First-principles data

- fluorite-type CoSi2 (space group Fm-3m), -2% uniaxial strain along [111]: LDA average volume per atom 12 Å3/atom; vs observed: unstrained CoSi2 (Fm-3m): volume = 12.87 Å³/atom (diffraction)
- Ga2InGe (space group P4/mmm): HSE06 average volume per atom 21 Å3/atom
- TiCdBaSe4 (space group P4/nbm): PBEsol average volume per atom 30 Å3/atom
- PbTl2I2Cl2 (space group Cm): AM05 average volume per atom 41 Å3/atom
- Cu2CdSnS2Se2 (space group C2): PBEsol average volume per atom 22 Å3/atom
- AgLiPd2Zr2 (space group Amm2): r2SCAN average volume per atom 18 Å3/atom
- ZrHf3Ge4Sb4 (space group I4mm): PBEsol average volume per atom 20 Å3/atom
- InCo5 (space group P-62m): PBEsol average volume per atom 12 Å3/atom
- Ti2ZrO6 (space group Cm), at 10 GPa: r2SCAN+D3(BJ) average volume per atom 11 Å3/atom
- 2H-molybdenum ditelluride (space group P63/mmc): optB88-vdW average volume per atom 27 Å3/atom; vs observed: volume = 24.96 Å³/atom (diffraction)
- Ir2Te (space group P63/mmc): MACE-MPA-0 (machine-learned potential) (remark: doubtful: it relaxed to a cell whose proportions differ from the given one's by over 8%) average volume per atom 19 Å3/atom
- silicon carbide (space group P42/mnm), +0.8% biaxial strain in the (001) plane: MACE-MPA-0 (machine-learned potential) average volume per atom 11 Å3/atom; vs observed: unstrained SiC (R3m): volume = 10.33 Å³/atom (diffraction)
- L12 CuPd3: HSE06 average volume per atom 14 Å3/atom
- bismuth tantalate (space group Cmc21): SevenNet-0+D3(BJ) (machine-learned potential) average volume per atom 14 Å3/atom; vs observed: BiTaO4 (Pnna): volume = 13.72 Å³/atom (diffraction)
- CrRu2In (space group R-3m): SevenNet-l3i5 (machine-learned potential) (remark: not the ground state) average volume per atom 15 Å3/atom
- SnPd (space group P213): TM average volume per atom 18 Å3/atom; vs observed: SnPd (Pnma): volume = 18.74 Å³/atom (diffraction)
- RhZrHf2 (space group P4/mmm): HSE06 average volume per atom 20 Å3/atom
- hexagonal Mn3Ge (space group P63/mmc), +0.8% biaxial strain in the (0001) plane: PBEsol average volume per atom 12 Å3/atom
- VGeSb (space group I4mm): PET-OMAD-S (machine-learned potential) average volume per atom 17 Å3/atom
- cubic BaCl2 (space group Fm-3m): PET-MAD-S 1.6 (machine-learned potential) average volume per atom 33 Å3/atom; vs observed: volume = 32.95 Å³/atom (diffraction)
- Ga5N2P3 (space group Imm2): SOGGA average volume per atom 16 Å3/atom
- Au3RhHf2 (space group P4mm): HSE06 average volume per atom 18 Å3/atom
- BaInSiH (space group P3m1): HSE06 average volume per atom 23 Å3/atom
- Cu3GaLa2O6 (space group C2/m): MACE-MPA-0+D3(BJ) (machine-learned potential) average volume per atom 15 Å3/atom
- Y3CuZn2 (space group P-3m1): HSE12s average volume per atom 23 Å3/atom
- AlGaAsSb (space group P3m1), at 4 GPa: MS2 average volume per atom 24 Å3/atom
- Hf2N2S (space group P-3m1), at 2 GPa: OFR2 average volume per atom 14 Å3/atom
- indium sesquioxide (space group R-3): PET-OMat-S (machine-learned potential) average volume per atom 14 Å3/atom; vs observed: In2O3 (R-3c): volume = 12.61 Å³/atom (diffraction)
- Ge4AsP3 (space group I4mm): LDA average volume per atom 18 Å3/atom
- Li3TaSe3S (space group Cm): N12 average volume per atom 24 Å3/atom
- vacancy-ordered double perovskite Rb2PtCl6 (space group Fm-3m): CHGNet 0.3.0 (machine-learned potential) average volume per atom 29 Å3/atom; vs observed: volume = 26.81 Å³/atom (diffraction)
- B3 beryllium sulphide: PBEsol+D3(BJ) average volume per atom 14 Å3/atom